We ran PBEsol on Dy₂TeS₂ (Immm) (temperature: 300) and found that its PBEsol phonon thermal conductivity in the c direction at room temperature from the Boltzmann transport equation is 1.33 W/(m K).
When Li₂CaSiO₄ (I-42m) (temperature: 300) is calculated with PBEsol, the PBEsol phonon thermal conductivity in the c direction at room temperature from the Boltzmann transport equation is 4.99 W/(m K).
We ran PBEsol on ordered Mg₀.₅Hg₀.₅Te (I-42d) (temperature: 300) and found that its PBEsol phonon thermal conductivity in the c direction at room temperature from the Boltzmann transport equation is 0.93 W/(m K).
When chalcopyrite ZnSiAs₂ (I-42d) (temperature: 300) is calculated with PBEsol, the PBEsol phonon thermal conductivity in the c direction at room temperature from the Boltzmann transport equation is 17.37 W/(m K). Experiment gives ZnSiAs2 (I-42d) a thermal conductivity of 0.14 W/(cm K) (300 K).
When ZnGa₂GeN₄ (Pmn2₁) (temperature: 300, grain: 20) is calculated with PBEsol, the PBEsol phonon thermal conductivity in the c direction at room temperature from the Boltzmann transport equation is 97.57 W/(m K).
When cotunnite HfO₂ (temperature: 300) is calculated with PBEsol, the PBEsol phonon thermal conductivity in the c direction at room temperature from the Boltzmann transport equation is 6.57 W/(m K). As measured, HfO2 (phase not stated) has a thermal conductivity of 1.73 W/(m K) (ceramic).
When wurtzite LaN (P6₃mc) (temperature: 300) is calculated with PBEsol, the PBEsol phonon thermal conductivity in the c direction at room temperature from the Boltzmann transport equation is 29.61 W/(m K).
We ran PBEsol on Ca₃Ge₂O₇ (Cmc2₁) (temperature: 300, grain: 20) and found that its PBEsol phonon thermal conductivity in the c direction at room temperature from the Boltzmann transport equation is 5.07 W/(m K).
When TiSn4O10 (P42/mnm) (temperature: 300) is calculated with PBEsol, the PBEsol phonon thermal conductivity in the c direction at room temperature from the Boltzmann transport equation is 18.47 W/(m K).
When wurtzite ZnS (P6₃mc) (temperature: 300) is calculated with PBEsol, the PBEsol phonon thermal conductivity in the c direction at room temperature from the Boltzmann transport equation is 40.23 W/(m K). Experiment gives ZnS (phase not stated) a thermal conductivity of 27 W/(m K) (grade ZnS(m)).
When orthorhombic MgSiN₂ (temperature: 300, grain: 1000) is calculated with PBEsol, the PBEsol phonon thermal conductivity in the c direction at room temperature from the Boltzmann transport equation is 54.50 W/(m K). As measured, MgSiN2 (Pna21) has a thermal conductivity of 23 W/(m K) (polycrystal, 300 K).
When wurtsalt ZnZrN₂ (temperature: 300) is calculated with PBEsol, the PBEsol phonon thermal conductivity in the c direction at room temperature from the Boltzmann transport equation is 6.72 W/(m K).
When Bi₃GaS₆ (Cmc2₁) (temperature: 300) is calculated with PBEsol, the PBEsol phonon thermal conductivity in the c direction at room temperature from the Boltzmann transport equation is 1.04 W/(m K).
We ran PBEsol on ordered Hg₀.₂Cd₀.₈Te (R3m) (temperature: 300) and found that its PBEsol phonon thermal conductivity in the c direction at room temperature from the Boltzmann transport equation is 1.94 W/(m K).
When Y₂O₂Te (C2/c) (temperature: 300) is calculated with PBEsol, the PBEsol phonon thermal conductivity in the c direction at room temperature from the Boltzmann transport equation is 5.57 W/(m K).
When GaGeO₃ (P-31m) (temperature: 300) is calculated with PBEsol, the PBEsol phonon thermal conductivity in the c direction at room temperature from the Boltzmann transport equation is 17.71 W/(m K).